Computed values

1. cubic VCrMnGe [F$\bar{4}$3m, No. 216], -1.2% uniaxial strain along [110]: PBEsol (remark: doubtful) net moment 0.48 μB per atom
2. tetragonal ZrNb$_{2}$N [P4/nmm, No. 129]: PBEsol energy of formation -0.92 eV per atom
3. cubic GdAu$_{2}$Li [Fm$\bar{3}$m, No. 225]: r²SCAN+SOC density of states within about 0.2 eV of the Fermi level 0.560 states/eV per atom, largest spin moment on one atom 6.858 μB, largest orbital moment on one atom, in size 0.008 μB
4. cubic In$_{2}$Ge$_{2}$O$_{7}$ [Fd$\bar{3}$m, No. 227], -1.5% biaxial strain in the (111) plane: PBEsol volume 10.4 Å³ per atom [observed: unstrained In2Ge2O7 (C2/m): volume 12.73 Å³/atom (300 K, diffraction)]